Formula	Symmetry	Case	Theory	Remark	Result	observed
Al3GaP3As	Pm, no. 6	-	PET-OMAD-S (machine-learned potential)	without LO-TO splitting	highest Γ-point phonon frequency 424 cm^-1	-
Al3Ni4Ge	Im-3m, no. 229	-	RPA@r²SCAN	-	ΔE_mix vs. Pm-3m NiAl and Pm-3m NiGe -38.36 meV/atom	-
In2Al5As4Bi3	R3m, no. 160	ε_[1-100] = +1.6%, uniaxial	r²SCAN	-	average volume per atom 28.5 Å³/atom	-
MgTa2O6 (magnesium tantalate)	C2/m, no. 12	-	r²SCAN	-	min. optical phonon freq. at Γ (imag. as negative) -104.5 cm^-1; static refractive index n(0) averaged over directions 1.964	MgTa2O6 (P42/mnm): refractive index 2.18 (along c, direct focusing in a polarizing microscope)
SnNiCu	P4/nmm, no. 129	-	GGA-PBEsol	-	min. optical phonon freq. at Γ (imag. as negative) 91.33 cm^-1; ρph(300 K) in the ab plane 8.981 μΩ-cm; phonon-limited resistivity along the c axis at 300 K 6.924 μΩ-cm; dimensionless electron–phonon coupling λel-ph 0.270; electron mean free path at 300 K 11.12 nm	-
AuAgTe2	P3m1, no. 156	-	OFR2	-	N(E) within ~0.2 eV of EF 0.705 states/eV per atom; average Fermi velocity 5.437 10⁵ m/s	-
Fe7Co2	P-31m, no. 162	-	HSEsol	-	calculated band gap Eg 0.00 eV	-
TiAg3F7	Cm, no. 8	-	r²SCAN	-	min. optical phonon freq. at Γ (imag. as negative) 33.85 cm^-1	-
InGa3PBi3	Amm2	-	HSE06	-	calculated band gap Eg 0.00 eV	-
CsScO2	P63/mmc	-	MACE-MPA-0 (machine-learned potential)	-	min. optical phonon freq. at Γ (imag. as negative) 45.00 cm^-1	-
InHf4MgN2	P-6m2, no. 187	-	PET-MAD-S 1.6 (machine-learned potential)	-	min. optical phonon freq. at Γ (imag. as negative) 39.53 cm^-1	-
zinc-blende ZnS	F-43m	-1% uniaxial strain along [001]	PBEsol+D3(BJ)	-	E_strain 0.339 meV/atom; uniaxial stress σ (positive in tension) -0.554 GPa	-